{"compound": "Cs3Bi2I6Cl3", "space_group": "P-3m1, trigonal", "method": "PBE+D3", "a-axis lattice constant [Å]": 8.256, "lattice constant c [Å]": 9.989, "measured": "a = 8.244, c = 10.034 Å (trigonal layered <111> halide perovskite, 300 K, synchrotron powder XRD refinement)"}
{"compound": "hexagonal YAlO3", "method": "HSEsol", "computed band gap [eV]": 5.38}
{"compound": "Ag", "space_group": "Fm-3m", "method": "HSEsol", "volume per atom [Å³ per atom]": 16.9, "measured": "volume 16.87 Å³/atom (diffraction)"}
{"compound": "alpha-CaF2", "method": "PBE", "polycrystalline shear modulus G [GPa]": 38.0, "effective isotropic Young modulus Y [GPa]": 98.0, "isotropic Poisson's ratio": 0.290, "elastic constant C11 [GPa]": 154, "elastic constant C12 [GPa]": 39.5, "elastic constant C13 [GPa]": 39.5, "measured": "shear modulus 42.74 GPa (fluorite, 298 K, Hill average of single-crystal constants, pulse ultrasonic), Young's modulus 111 GPa (polycrystal), Poisson's ratio 0.28 (single crystal, typical value), C11 164 GPa, C12 47 GPa (single crystal, 298 K)"}
{"compound": "elpasolite Cs2AgBiCl6", "method": "LAK", "E_form [eV per atom]": -1.70}
{"compound": "Mo2S3 (molybdenum sulfide)", "space_group": "P21/m, monoclinic", "method": "LAK", "a-axis lattice constant [Å]": 6.217, "b-axis lattice constant [Å]": 3.271, "lattice constant c [Å]": 8.909, "β [degrees]": 102.52}
{"compound": "Zn2MoO4(SeO3)", "space_group": "P21", "method": "HSE06", "a-axis lattice constant [Å]": 5.144, "b-axis lattice constant [Å]": 8.519, "lattice constant c [Å]": 7.332, "β [degrees]": 99.19}
{"compound": "ilmenite FeTiO3", "space_group": "R-3", "system": "on the r2SCAN+U structure", "method": "G0W0 from r2SCAN+U", "computed band gap [eV]": 1.81}
{"compound": "crednerite CuMnO2", "method": "r2SCAN+U", "computed band gap [eV]": 0.75}
{"compound": "CoTiO3", "space_group": "R-3", "method": "HSE06+D3", "remark": "D3 may have made this false", "low-frequency dielectric constant": 19.2, "measured": "static permittivity 18.96 (powder, 0 K, capacitance at 1 kHz)"}
{"compound": "Mn3Al2Si3O12 garnet", "method": "PBE0", "remark": "in its own antiferromagnetic order", "magnetic moment [μ_B/atom]": 0.00}
{"compound": "NaCl-type YbAs", "method": "BLYP", "a-axis lattice constant [Å]": 5.925, "measured": "a = 5.698 Å (diffraction)"}